Simulation summary

| Compound | Space group | Method | Remark | Result | experiment |
|---|---|---|---|---|---|
| cristobalite-like GeSe2 | I-42d | G₀W₀@r2SCAN | - | minimum over k of E_c(k) − E_v(k) in r2SCAN-based G0W0 3.02 eV; r2SCAN-based G0W0 direct–fundamental gap difference 0.24 eV | GeSe2 (P21/c): band gap 2.74 eV (at an unstated temperature) |
| AlB2P3O12 | C2 | r2SCAN | without LO-TO splitting | top zone-centre optical mode 1237 cm^-1 | - |